DFT results

## B2 BaTe
PET-OMAD-S (machine-learned potential) results
remark: without LO-TO splitting
top zone-centre optical mode: 68 cm⁻¹

## Ti<sub>2</sub>V<sub>3</sub>Pd [R-3m]
HSE06 hybrid DFT results
remark: without LO-TO splitting
top zone-centre optical mode: 368 cm⁻¹

## SrHgSi [P6<sub>3</sub>/mmc], +0.8% strain applied along the [0001] axis
PET-MAD-S 1.6 (machine-learned potential) results
remark: without LO-TO splitting
top zone-centre optical mode: 249 cm⁻¹

## MgPd<sub>5</sub> [Cmmm], (001)-plane biaxial strain: -1.2%
HSE06 hybrid DFT results
remark: without LO-TO splitting
top zone-centre optical mode: 259 cm⁻¹

## Hg2MgZn3S6 [Cm], +4.5% shear strain between [001] and [010]
DFT (PBEsol) results
remark: without LO-TO splitting
top zone-centre optical mode: 356 cm⁻¹

## Cu2VS4 [P-42m], +2.4% biaxial strain in the (001) plane, other dimensions held
r2SCAN+D3(BJ) results
remark: without LO-TO splitting
top zone-centre optical mode: 464 cm⁻¹

## hexagonal CdTe
CHGNet 0.3.0 (machine-learned potential) results
remark: without LO-TO splitting
top zone-centre optical mode: 105 cm⁻¹
expt.: CdTe (F-43m): highest zone-centre phonon = 141 cm⁻¹ (Raman scattering)

## CsIrSe2 [No. 164], lattice parameters set to CsIrS2 values
SevenNet-l3i5 (machine-learned potential) results
remark: without LO-TO splitting
top zone-centre optical mode: 217 cm⁻¹

## CsRb<sub>5</sub>Au<sub>2</sub>Br<sub>4</sub> [C2/m], (001)-plane biaxial strain: -0.5%
r2SCAN+D4 results
remark: without LO-TO splitting
top zone-centre optical mode: 94 cm⁻¹

## SrAuH3 [R3m]
SG4 results
remark: without LO-TO splitting
top zone-centre optical mode: 1659 cm⁻¹

## Re<sub>2</sub>MoS<sub>5</sub>Se [Cm]
r2SCAN+D3(BJ) results
remark: without LO-TO splitting
top zone-centre optical mode: 428 cm⁻¹

## Ni<sub>2</sub>AuSn [Fm-3m]
HSE06 hybrid DFT results
remark: without LO-TO splitting
top zone-centre optical mode: 199 cm⁻¹

## ordered In<sub>0.5</sub>Ga<sub>0.5</sub>P [R3m]
GFN1-xTB (tight binding) results
remark: without LO-TO splitting
top zone-centre optical mode: 369 cm⁻¹
expt.: In0.5Ga0.5P (alloy, F-43m): highest zone-centre phonon = 372 cm⁻¹ (infrared transmission)

## In2Al3As3P2 [R3m]
r2SCAN+D4 results
remark: without LO-TO splitting
top zone-centre optical mode: 455 cm⁻¹

## ordered Cd<sub>0.25</sub>Hg<sub>0.75</sub>S [R3m], under an applied pressure of 0.5 GPa
r2SCAN meta-GGA results
remark: without LO-TO splitting
top zone-centre optical mode: 291 cm⁻¹

## YGa<sub>2</sub>AlAs<sub>4</sub> [I-42m]
PET-OMAD-S (machine-learned potential) results
remark: without LO-TO splitting
top zone-centre optical mode: 335 cm⁻¹

## Ti<sub>4</sub>NbCu<sub>3</sub> [P4/mmm]
DFT (PBEsol) results
remark: without LO-TO splitting
top zone-centre optical mode: 260 cm⁻¹

## TaP [I41md]
DFT (PBEsol) results
remark: without LO-TO splitting
top zone-centre optical mode: 410 cm⁻¹
expt.: highest zone-centre phonon = 411 cm⁻¹ (single crystal, Raman at room temperature)

## VRu<sub>2</sub>Cd [Fm-3m], under an applied pressure of 10 GPa
PET-MAD-S 1.6 (machine-learned potential) results
remark: without LO-TO splitting
top zone-centre optical mode: 243 cm⁻¹

## Ba<sub>3</sub>Mg<sub>2</sub>As<sub>4</sub> [C2/m], under an applied pressure of 6 GPa
DFT (PBEsol) results
remark: without LO-TO splitting
top zone-centre optical mode: 303 cm⁻¹

## rocksaline MgMoN<sub>2</sub>
DFT (PBEsol) results
remark: without LO-TO splitting
top zone-centre optical mode: 781 cm⁻¹

## Hf<sub>2</sub>TiSe<sub>6</sub> [R-3]
HSE06+D3(BJ) results
remark: without LO-TO splitting
top zone-centre optical mode: 274 cm⁻¹

## TaNO [I41md], +1.5% biaxial strain in the (001) plane
DFT (PBEsol) results
remark: without LO-TO splitting
top zone-centre optical mode: 779 cm⁻¹
expt.: unstrained TaNO (P21/c): highest zone-centre phonon = 835 cm⁻¹ (powder, Raman at ambient conditions)

## Sc<sub>2</sub>LaNi [P4mm]
DFT (PBEsol) results
remark: without LO-TO splitting
top zone-centre optical mode: 213 cm⁻¹

## Cu [R-3m]
PET-OMAD-S (machine-learned potential) results
remark: without LO-TO splitting
top zone-centre optical mode: 227 cm⁻¹

## NiAs-type IrSn [P6<sub>3</sub>/mmc]
optB88-vdW results
remark: without LO-TO splitting
top zone-centre optical mode: 167 cm⁻¹

## InAl<sub>4</sub>As<sub>4</sub>Sb [R3m]
DFT-LDA results
remark: without LO-TO splitting
top zone-centre optical mode: 381 cm⁻¹

## Sn<sub>2</sub>S<sub>2</sub>SeTe [P3m1], +0.5% strain applied along the [1-100] axis
rVV10 results
remark: without LO-TO splitting
top zone-centre optical mode: 282 cm⁻¹

## In<sub>4</sub>N<sub>3</sub>As [P3m1]
DFT (PBEsol) results
remark: without LO-TO splitting
top zone-centre optical mode: 530 cm⁻¹

## LaScGa2 [P4/mmm], +1% uniaxial strain along [001], other dimensions held
HISS results
remark: without LO-TO splitting
top zone-centre optical mode: 206 cm⁻¹

## Mg<sub>3</sub>Rh<sub>2</sub>Cu [Cmmm]
r2SCAN meta-GGA results
remark: without LO-TO splitting
top zone-centre optical mode: 339 cm⁻¹

## Sr<sub>2</sub>PdCu [R3m]
r2SCAN meta-GGA results
remark: without LO-TO splitting
top zone-centre optical mode: 192 cm⁻¹